Computed values

Within MS1, AlYO3 (R32) is found to have a cell volume per atom of 11 Å^3/atom. As measured, AlYO3 (P63/mmc) has a volume of 12.34 Å³/atom (diffraction). Ag2HfMg (Fm-3m) was studied in LAK, where its cell volume per atom equals 20 Å^3/atom. Within DFT-PBEsol, Ca2LiNaSbP (Pm) is found to have a cell volume per atom of 27 Å^3/atom. Within MACE-MPA-0 (machine-learned potential), Cu2CoSiSe4 (I-42m) (remark: not the ground state) is found to have a cell volume per atom of 21 Å^3/atom.